Computed values

We ran DFT-HSE06 on Ba2PbTiO6 (space group Pmc21) and found that its calculated band gap is 1.84 eV.

When Cs2Nb(O2)F5 (space group Fmm2) is calculated with DFT-HSE06, the calculated band gap is 4.48 eV.

We ran DFT-HSE06 on BiSb3Te6 (space group P21/m) and found that its calculated band gap is 0.82 eV. Measurements on BiSb3Te6 (alloy, R-3m) find a band gap of 0.17 eV (FTIR absorption edge).

When indium iridium sulfide (In3Ir5S12) (space group C2/c) is calculated with r²SCAN+rVV10, the calculated band gap is 0.77 eV.

We ran r²SCANh on WVYNaO6 (space group P2_1) and found that its calculated band gap is 1.47 eV.

We ran DFT-HSE06 on barium yttrium silver sulfide (Ba2YAg5S6) (space group C2/m) and found that its calculated band gap is 2.25 eV.

We ran DFT-HSE06 on sodium palladium scandium oxide (Na6PdSc2O7) (space group P-1) and found that its calculated band gap is 3.67 eV.

We ran DD-r²SCANH with spin-orbit coupling on SiAsS (space group P-1) and found that its calculated band gap is 2.24 eV.

We ran DFT-HSE06 on RbAsP2O7 (space group P-1) and found that its calculated band gap is 6.50 eV.

We ran DFT-HSE06 on BiC2H2TeCl (space group P3) (remark: without spin-orbit coupling) and found that its calculated band gap is 0.46 eV.

We ran DFT-HSE06 on PbBiCuTeSe2 (space group Pnma) and found that its calculated band gap is 0.81 eV.

When Tb5O4F7 (space group Aem2) is calculated with DFT-r2SCAN (remark: 4f levels left out), the calculated band gap is 5.28 eV.

When trigonal trimagnesium diantimonide is calculated with DFT-HSE06, the calculated band gap is 0.62 eV. When it is measured, the band gap is 0.82 eV (α, 298 K).

We ran HSE06+D3 on Ga2ZnSiSb4 (space group P222_1) and found that its calculated band gap is 0.69 eV.

When GaN (space group R3m) is calculated with DFT-r2SCAN, the calculated band gap is 2.24 eV. Experiment gives GaN (phase not stated) a band gap of 3.4 eV (direct, approximate).

We ran DFT-HSE06 on π-stannous selenide (space group P2_13) and found that its calculated band gap is 1.65 eV. Measurements on SnSe (cubic pi-SnS type, 64 atoms per cell, P213) find a band gap of 1.28 eV (nanostructure, UV-vis-NIR absorption).

We ran DFT-HSE06 on strontium cobalt nitride (SrCoN) (space group P4/mmm) and found that its calculated band gap is 0.82 eV.

We ran r²SCAN+U+rVV10 on Ni6GeO8 (space group Fm-3m) and found that its calculated band gap is 3.57 eV.

We ran TASK on CaBeO2 (space group P3121) and found that its calculated band gap is 7.00 eV.

We ran DFT-HSE06 on barium copper sulfide (BaCu3S3) (space group Pm-3n) and found that its calculated band gap is 0.00 eV.

When manganese palladium oxide (MnPd3O8) (space group R-3m) is calculated with DFT-HSE06, the calculated band gap is 3.20 eV.

We ran r²SCAN+rVV10 on cesium gallium bismuth antimonide (CsGaBi2Sb2) (space group Pnma) and found that its calculated band gap is 0.36 eV.

When CdZnSn2As4 (space group I-4) is calculated with DFT-HSE06, the calculated band gap is 0.34 eV.

We ran DFT-r2SCAN on Al4SiO8 (space group P-4m2) and found that its calculated band gap is 6.37 eV. In experiments on Al4SiO8 (mullite, Pbam), the band gap is 7.7 eV (single crystal, 2:1-mullite).